First-principles data

- Eu4Sm5Ga4 in I4/m, No. 87: PBE+U ΔH_f -0.34 eV atom⁻¹
- L12 TiPd3 in Pm-3m, No. 221: PBE ΔH_f -0.64 eV atom⁻¹ [lab value: TiPd3 (P63/mmc): formation enthalpy -260 kJ/mol (powder, direct synthesis calorimetry)]